Task: estimate the rVV10 result for Ti2ZrS4Se2 (P3m1) (+1% biaxial strain in the (0001) plane, other dimensions held).
Answer: theoretical bandgap 0.0 eV

Q: What does evGW0@r²SCAN give for Ag2GeTe2Se (Cmc21)?
A: The theoretical min. direct gap is 0.629 eV.

Q: What does DFT-r2SCAN give for AuLaSrSTe2 (Cmcm) (under biaxial strain of +1.6% in the (001) plane, other dimensions fixed)?
A: The average nearest-neighbour interatomic distance is 2.828 Å, the shortest bond length from Au to its first coordination sphere is 2.677 Å and the maximum first-shell bond length around gold is 2.772 Å.

Task: estimate the AM05 result for Ag3Zr (P63/mmc).
Answer: electronic density of states near the Fermi level (within about 0.2 eV) 0.834 states/eV per atom

Task: estimate the PET-MAD-S 1.6 (machine-learned potential) result for BiMgBaF (P4/nmm) ((001) biaxial strain, ε = -2%).
Answer: total energy per atom referenced to zero strain 4.418 meV per atom and ⟨σ_∥⟩ (tension positive) -1.351 GPa

Q: What does HISS give for ordered CaIn0.5Ga0.5N (P4mm) (P = 3 GPa)?
A: The electronic density of states near the Fermi level (within about 0.2 eV) is 0.097 states/eV per atom.

Q: What does MACE-MPA-0 (machine-learned potential) give for VMg2O4 (C2/m) (remark: without LO-TO splitting)?
A: The highest-frequency Γ mode without LO–TO splitting is 697 cm-1.

Q: What does DFT-PBEsol give for AlHgSI (P3m1) (remark: doubtful: it relaxed to a cell whose proportions differ from the given one's by over 8%; without LO-TO splitting)?
A: The highest-frequency Γ mode without LO–TO splitting is 445 cm-1.

Q: What does DFT (LDA) give for Au2InSnSb2 (R3m) (remark: doubtful: it includes the strain energy of another functional's geometry)?
A: The ΔH_f is -0.1 eV/atom.

Task: estimate the DFT-HSE06 result for BiRhLaO6 (P312).
Answer: ΔH_f -1.6 eV/atom

Q: What does DFT-PBEsol give for ordered AgAlTe0.5Se1.5 (C2)?
A: The lowest optical-branch frequency at the BZ center (negative for an imaginary mode) is 25.50 cm-1.

Q: What does PET-MAD-S 1.6 (machine-learned potential) give for CdKCsS2 (P3m1)?
A: The atomic volume is 33 Å³ per atom.

Task: estimate the HISS result for ZnAgAu2 (P4/mmm) (P = 9 GPa).
Answer: lowest optical-branch frequency at the BZ center (negative for an imaginary mode) 79.47 cm-1

Task: estimate the SevenNet-l3i5 (machine-learned potential) result for TaHf3C (Pm-3m).
Answer: lowest optical-branch frequency at the BZ center (negative for an imaginary mode) 54.00 cm-1

Task: estimate the DFT-r2SCAN result for BiCa4Se2I (I4/mmm).
Answer: static relative permittivity 16

Task: estimate the optB88-vdW result for InNaTe2 (I-42d).
Answer: K_0 20 GPa

Q: What does MACE-MPA-0 (machine-learned potential) give for CoAu7 (Fm-3m) (remark: not the ground state)?
A: The K_0 is 136 GPa.

Task: estimate the DFT-HSE06 result for Ag8SF6 (R-3).
Answer: atomic volume 17 Å³ per atom

Q: What does DFT-r2SCAN give for HgSr2As2 (Cmc21)?
A: The hole effective mass (harmonic mean over directions) is 0.209 m0 and the highest Gamma-point phonon wavenumber of the calculated cell is 171.1 cm-1.

Q: What does mBEEF give for wurtzite cadmium monosulfide (P = 3 GPa)?
A: The atomic volume is 25 Å³ per atom.
Experiment gives CdS (P63mc) at ambient pressure a volume of 25.12 Å³/atom (diffraction).

Q: What does DFT-PBEsol give for ordered Hg0.5Zn0.5S0.25Se0.75 (R3m) (remark: without LO-TO splitting)?
A: The highest-frequency Γ mode without LO–TO splitting is 272 cm-1.

Task: estimate the DFT-PBEsol result for CuAgAl2Se4 (I-4).
Answer: longitudinal sound speed in the polycrystalline material 4.457 km/s, S-wave velocity of the polycrystalline material 2.163 km/s and Θ_D (elastic) 255.7 K

Q: What does DFT-r2SCAN give for Co6N (P-31m)?
A: The D_calc is 8.496 g/cm^3, the average nearest-neighbour interatomic distance is 1.895 Å, the lattice constant a is 4.459 Å, the lattice constant c is 4.173 Å and the first-shell ⟨d⟩ at the Co site is 1.895 Å.

Task: estimate the DFT-HSE06 result for BaMg3Te4 (P4/mmm).
Answer: theoretical bandgap 0.7 eV